crystal & symmetry & case & measured & functional & remark & result \\
\hline
tetragonal zinc indium selenide & P-42m & under biaxial strain of +2% in the (001) plane, other dimensions fixed & unstrained ZnIn2Se4 (alloy, I-42m): smallest direct gap 1.82 eV & GW (G0W0@r2SCAN) & - & calculated min. direct gap 1.897 eV \\
rhombohedral Cd1 Mg1 S5 Zn3 & R3m & +2% [1-100] uniaxial strain, lateral dimensions fixed & - & HSE06 & - & calculated min. direct gap 2.811 eV \\
tetragonal Al1 As2 Ga2 N1 & I-4m2 & - & - & HSE12s & - & calculated min. direct gap 0.761 eV \\
beta-GaS & P63/mmc & - & smallest direct gap 3.05 eV & HSE06+D3(BJ) & - & calculated min. direct gap 2.680 eV \\
tetragonal zirconium(IV) chloride & I-42m & at p = 8 GPa & - & HISS & - & calculated min. direct gap 5.756 eV \\
trigonal La1 Lu1 O6 Y2 & P3m1 & - & - & SCAN+rVV10 & - & calculated min. direct gap 4.657 eV \\
6H-silicon carbide & P6$_{3}$mc & ε$_{biax}$ = +3% in the (11-20) plane & unstrained SiC (3C, F-43m): smallest direct gap 5.8 eV (X5v-X1c critical point transition, assigned with band calculation, reflectivity) & HSE06 & - & calculated min. direct gap 3.928 eV \\
orthorhombic Cu1 Hf1 S4 Sc1 & Imma & - & - & PBE0+SOC & - & calculated min. direct gap 1.554 eV \\
tetragonal Br4 Rb2 Se1 & I4/mmm & - & - & HSE06 & - & calculated min. direct gap 2.965 eV \\
Cs2PtCl2Br2 & Pmm2 & - & - & HISS & - & calculated min. direct gap 4.131 eV; G$_{Hill}$ 5.82 GPa; Young's modulus (Voigt–Reuss–Hill average) 14.55 GPa; ν$_{H}$ 0.251; isotropic aggregate V$_{P}$ 2.067 km s⁻¹; S-wave velocity of the polycrystalline material 1.192 km s⁻¹ \\
wurtzite indium(III) phosphide & - & +1.5% axial strain in the [1-100] direction & InP (P63mc): band gap 1.42 eV (nanostructure, 300 K, photoluminescence) & r²SCAN & - & calculated min. direct gap 1.028 eV \\
rhombohedral Ga1 In1 S1 Se1 & R3m & ε$_{biax}$ = -2% in the (0001) plane & - & r2SCAN+D4 & - & calculated min. direct gap 1.511 eV \\
trigonal S1 Se1 Zn2 & P3m1 & ε$_{biax}$ = +0.5% in the (0001) plane & - & WC & - & calculated min. direct gap 1.347 eV \\
rhombohedral Cd1 Pb4 S5 & R-3m & keeping the Pb$_{4}$CdSe$_{5}$ lattice & - & B1WC & - & calculated min. direct gap 1.294 eV \\
tetragonal Ba2 O6 Sc1 Ta1 & I4/mmm & keeping the Ba$_{2}$YTaO$_{6}$ lattice & unstrained Ba2 O6 Sc1 Ta1 (Fm-3m): band gap 4.66 eV (powder, diffuse reflectance) & HSE06 & - & calculated min. direct gap 4.498 eV \\
rhombohedral zirconium(IV) sulfide & R-3m & - & - & LDA & - & calculated min. direct gap 1.383 eV \\
AlIn3P4 & P-43m & - & AlIn3P4 (alloy, P63mc): band gap 2.05 eV (nanostructure, 300 K, cathodoluminescence) & MGGAC & - & calculated min. direct gap 2.397 eV \\
CuAuGa2S4 & I-4 & on the lattice of CuAuAl2S4 & - & HLE17 & - & calculated min. direct gap 1.311 eV \\
monoclinic O1 Rb2 Se2 Zn2 & C2/m & +2% axial strain in the [100] direction & - & PBEsol+D3(BJ)+U & - & calculated min. direct gap 1.889 eV \\
monoclinic F8 Pb2 Sn1 & C2/m & - & - & RS-DDH & - & calculated min. direct gap 7.610 eV \\
InGa2P2Sb & Cm & - & - & HISS & - & calculated min. direct gap 1.519 eV \\
thortveitite (scandium disilicate) & C2/m & under biaxial strain of +3% in the (100) plane, other dimensions fixed & - & GGA-PBEsol & - & calculated min. direct gap 4.188 eV \\
orthorhombic lead monoxide & Pnma & at p = 2 GPa & PbO (P4/nmm) at ambient pressure: smallest direct gap 2.84 eV (300 K, optical absorption) & EV93 & - & calculated min. direct gap 2.019 eV \\
AlP & P42/mnm & - & AlP (F-43m): smallest direct gap 3.62 eV & r²SCAN & - & calculated min. direct gap 2.210 eV \\
cubic Ge7 Si1 & P-43m & - & - & LDA & doubtful: the gap is so narrow that the bands may be crossed or inverted & calculated min. direct gap 0.216 eV \\
rhombohedral Al1 Ga3 In1 N5 & R3m & ε$_{biax}$ = +0.8% in the (0001) plane & - & r2SCAN+D4+SOC & - & calculated min. direct gap 1.194 eV \\
AtCl3 & Cmc21 & - & - & M05 & - & calculated min. direct gap 3.291 eV \\
tetragonal Ba1 Li2 O4 Sn1 & I-42m & - & - & HSE06 & - & calculated min. direct gap 4.421 eV \\
tetragonal Cu1 O2 Rb5 Te1 & P4/mmm & - & - & HSE06 & - & calculated min. direct gap 2.171 eV \\
tetragonal Ag1 Cr2 O8 Sc1 & I-4m2 & at p = 7.5 GPa & - & DD-r2SCANH & - & calculated min. direct gap 1.494 eV \\
trigonal Ga6 In2 S1 Se7 & P3m1 & ε$_{biax}$ = +1% in the (0001) plane & - & optB86b-vdW & - & calculated min. direct gap 0.479 eV \\
K2PtBr4 & P4/mmm & on the lattice of K2PtCl4 & - & HSE06@PBE & - & calculated min. direct gap 2.594 eV \\